First-principles data

crystal & space group & system & theory & remark & result & experiment \\
\hline
hexagonal Fe3Sn & - & shear strain of +5.4% between the [11-20] and [0001] directions & PBEsol+SOC & - & electronic DOS in a window of about ±0.2 eV centered on the Fermi energy 0.666 states/eV per atom; maximum local spin moment 2.370 Bohr magnetons; magnitude of the largest atomic orbital magnetic moment 0.073 Bohr magnetons & unstrained Fe3Sn (P63/mmc): ordered moment = 2.27 μB (single crystal, for Fe, 2 K, SQUID saturation magnetisation per Fe) \\
HfMo2O8 & P-3m1 & - & rVV10 & doubtful: it relaxed to a cell whose proportions differ from the given one's by over 8% & C44 -28.93 GPa & - \\